First-principles data

compound & symmetry & case & method & remark & result & measured \\
\hline
V2Al(101) slab & I4/mmm & - & DFT-r2SCAN & - & surface energy σ 2.2 J/m2 & - \\
MnP-type iron arsenide & - & - & DFT-PBE & - & enthalpy of formation -0.2 eV per atom & formation enthalpy -43.51 kJ/mol (westerveldite, 298.15 K) \\
LaBr (lanthanum monobromide) & P-3m1 & - & vdW-DF-cx & the magnetic order is undecided & magnetization M 0.4 μB per atom & - \\
LiNbO3-type lithium osmate & - & - & DFT-HSE06 & - & magnetization M 0.0 μB per atom & - \\
NaFeCrO5 & P21 & - & r2SCAN+U & - & enthalpy of formation -1.8 eV per atom & - \\
CsH2PO4 (CDP) & Fdd2 & - & DFT-r2SCAN & - & atomic volume 15 Å³/atom & CsH2PO4 (P21/m): volume 14.67 Å³/atom (diffraction) \\
Zr5VSb3 & P63/mcm & - & DFT-r2SCAN & - & magnetization M 0.0 μB per atom & - \\
NaMnTiF6 & P321 & - & DFT-r2SCAN & - & enthalpy of formation -3.3 eV per atom & - \\
BaMg(BF4)F3 & R-3 & - & DD-r2SCANH with spin-orbit coupling & - & computed band gap E_g 13.8 eV & - \\
half-Heusler LiInSn & - & - & DFT-PBE & - & mass density 5.08 g/cm³; energy relative to the most stable decomposition products -1 meV per atom; cohesive energy 2.59 eV per atom; total DOS at the Fermi energy 0.068 per eV per atom & - \\
V2NiB2H & P4/mbm & - & DFT-r2SCAN & - & shear modulus of elasticity 178 GPa; Young's modulus 438 GPa & - \\
KMnCl3 (potassium manganese chloride) & Pnma & - & r2SCAN+U+rVV10 & - & bulk modulus 36 GPa & - \\
K3BaCu7S6 & C2/m & - & DD-r2SCANH with spin-orbit coupling & - & computed band gap E_g 1.2 eV & - \\
C14 WBe2 & P63/mmc & - & DFT-PBE & - & mass density 10.65 g/cm³; energy relative to the most stable decomposition products -225 meV per atom; cohesive energy 5.58 eV per atom; total DOS at the Fermi energy 0.33 per eV per atom & density 10.744 g/cm³ (X-ray density) \\
LuOsB4 & Cmmm & no spin & DFT-r2SCAN & - & bulk modulus 252 GPa & - \\
FeCl3 (iron(III) chloride) & R-3c & - & r2SCAN+U+rVV10 & - & atomic volume 21 Å³/atom & FeCl3 (R-3): volume 23.12 Å³/atom (diffraction) \\
HfTa3Te6 & Cm & - & r2SCAN+rVV10 & the magnetic order is undecided & largest site-resolved magnetic moment 0.24 Bohr magnetons; magnetization 0.00 T; spin polarization ratio at the Fermi energy (absolute value) 0.0 %; energy advantage of parallel spin alignment over the best alternative arrangement -1 meV per magnetic atom & - \\
Mn3Sb & I4/mmm & - & DFT-PBE & - & enthalpy of formation 0.1 eV per atom & - \\
perovskite LaNiO3 & R-3c & j: 0.5, double counting: following, kelvin: 600 & PBEsol+DMFT at 600 K with J = 0.5 eV & - & DMFT magnetic-ion character of the band-edge states (lesser of the two edge values, 0 if there is no gap or a broad band defines it) 0.0 % & - \\
Ba2Fe2O5 & C2 & (10-1) surface & learned potential, on a structure that it relaxed and DFT didn't & - & ΔE_ads of H* (MLFF energy, MLFF-optimised geometry) -0.86 eV; ΔE_ads of O* (MLFF energy, MLFF-optimised geometry) 1.98 eV; ΔE_ads of OH (ML potential for both geometry optimisation and energy) 0.34 eV; ΔE_ads of OOH (ML potential for both geometry optimisation and energy) 3.75 eV & - \\
K3Au5In & Imma & - & DFT-r2SCAN & - & enthalpy of formation -0.4 eV per atom & - \\
CoAlSi & I4/mmm & - & DFT-r2SCAN & - & shear modulus of elasticity 98 GPa; Young's modulus 243 GPa & - \\
SrCaMg2Si2 & P4/nmm & - & DFT-r2SCAN & - & computed band gap E_g 0.0 eV & - \\
Lu3Co9In2 & Cmmm & double counting: fixed, kelvin: 600 & PBEsol+DMFT at 600 K with a fixed double counting, paramagnetic & - & paramagnetic DMFT band gap 0.0 eV; m*/m_band (DMFT) 2.2; coefficient of the T-linear electronic heat capacity per formula unit in DMFT 160.7 mJ/(mol K²); DMFT long-time local moment along one axis in the paramagnetic state, maximum over sites 0.7 Bohr magnetons; maximum instantaneous local moment along a single axis (DMFT) 1.59 Bohr magnetons & - \\